Calculations on BaPd3Cu2 (P6/mmm, No. 191) with DFT (r2SCAN) yield a shear modulus of 45 GPa and a Young's modulus of 119 GPa.

With r2SCAN+rVV10, we obtain for Cs2Mg2(NH2)Br5 (Amm2, No. 38) a shear modulus of 8 GPa and a Young's modulus of 20 GPa.

With DFT (r2SCAN), we obtain for Ag2ZnSiTe4 (I-4) a shear modulus of 17 GPa and a Young's modulus of 46 GPa.

With DFT (r2SCAN), we obtain for Tc9Al8Ge10 (Cm, No. 8) a shear modulus of 136 GPa and a Young's modulus of 328 GPa.

Calculations on ordered Sn0.5Ge1.5S3 (P21, No. 4) with DFT (r2SCAN) yield a shear modulus of 10 GPa and a Young's modulus of 23 GPa.

Calculations on Rb2Pt2CuAg (Pmmn, No. 59) with DFT (r2SCAN) yield a shear modulus of 16 GPa and a Young's modulus of 42 GPa.

In experiments on BaB6 (Pm-3m), the Young's modulus is 385.4 GPa (293 K). Calculations on BaB6 (Pm-3m) with r2SCAN+rVV10 yield a shear modulus of 141 GPa and a Young's modulus of 323 GPa.

Calculations on Nb2Pd2Be15 (R-3m, No. 166) with r2SCAN+rVV10 yield a shear modulus of 117 GPa and a Young's modulus of 281 GPa.

With DFT (r2SCAN), we obtain for RhCuAl2 (Fm-3m) a shear modulus of 61 GPa and a Young's modulus of 165 GPa.

With DFT (r2SCAN), we obtain for Ca3Mg2WSi2O12 (I41/acd, No. 142) a shear modulus of 64 GPa and a Young's modulus of 165 GPa.

Experiment gives YB2C2 (P4/mbm) a shear modulus of 87 GPa (polycrystal) and a Young's modulus of 207 GPa (polycrystal). Calculations on YB2C2 (Pbam, No. 55) with DFT (r2SCAN) yield a shear modulus of 148 GPa and a Young's modulus of 351 GPa.

Calculations on AcCuSb2 (I4/mmm, No. 139) with r2SCAN+rVV10 yield a shear modulus of 26 GPa and a Young's modulus of 70 GPa.

Calculations on HfRuIrIn (F-43m) with DFT (PBEsol) yield a shear modulus of 107 GPa and a Young's modulus of 276 GPa.

Calculations on Ta5N6 (P63/mcm) with DFT (r2SCAN) yield a shear modulus of 179 GPa and a Young's modulus of 449 GPa.

With DFT (r2SCAN), we obtain for Ni2CuAl3 (P-3m1) a shear modulus of 83 GPa and a Young's modulus of 212 GPa.

With DFT (r2SCAN), we obtain for Y2Po3 (R-3m, No. 166) a shear modulus of 12 GPa and a Young's modulus of 29 GPa.

With r2SCAN+U, we obtain for Mg3V2O8 (P21/c, No. 14) a shear modulus of 36 GPa and a Young's modulus of 92 GPa.

With DFT (r2SCAN), we obtain for NbSiO4 (I41/amd, No. 141) a shear modulus of 87 GPa and a Young's modulus of 230 GPa.

With DFT (r2SCAN), we obtain for Mn4SiB4 (Immm, No. 71) a shear modulus of 152 GPa and a Young's modulus of 370 GPa.

With r2SCAN+rVV10, we obtain for Ca3GeSe2S2 (Cmc21) a shear modulus of 32 GPa and a Young's modulus of 80 GPa.

Calculations on orthorhombic Y2Mo3O12 (Pbcn) with DFT (r2SCAN) yield a shear modulus of 16 GPa and a Young's modulus of 42 GPa.

With r2SCAN+rVV10, we obtain for BiO(AsO4) (C2/c, No. 15) a shear modulus of 27 GPa and a Young's modulus of 71 GPa.

With DFT (r2SCAN), we obtain for Ba16O15(O2) (I4/mmm) a shear modulus of 37 GPa and a Young's modulus of 95 GPa.

With DFT (r2SCAN), we obtain for TaGaAs (P4/nmm, No. 129) a shear modulus of 88 GPa and a Young's modulus of 223 GPa.

Calculations on MgCd2BeS4 (I-4, No. 82) with r2SCAN+rVV10 yield a shear modulus of 25 GPa and a Young's modulus of 68 GPa.

With DFT (r2SCAN), we obtain for TiWFe4Al2 (P4/mmm) a shear modulus of 163 GPa and a Young's modulus of 398 GPa.

Calculations on YBiO4 (P2/c, No. 13) with DFT (r2SCAN) yield a shear modulus of 42 GPa and a Young's modulus of 115 GPa.

With DFT (r2SCAN), we obtain for Mo2Ni3Si (P63/mmc) a shear modulus of 145 GPa and a Young's modulus of 367 GPa.

Calculations on PbAs2O6 (P63/mcm, No. 193) with DFT (r2SCAN) yield a shear modulus of 57 GPa and a Young's modulus of 148 GPa.

Calculations on GaGeAsO6 (P42nm, No. 102) with DFT (r2SCAN) yield a shear modulus of 137 GPa and a Young's modulus of 345 GPa.

With DFT (r2SCAN), we obtain for Rb2ScInSe4 (R-3m, No. 166) a shear modulus of 23 GPa and a Young's modulus of 59 GPa.

With DFT (r2SCAN), we obtain for LiYMgBN3 (P3m1) a shear modulus of 50 GPa and a Young's modulus of 131 GPa.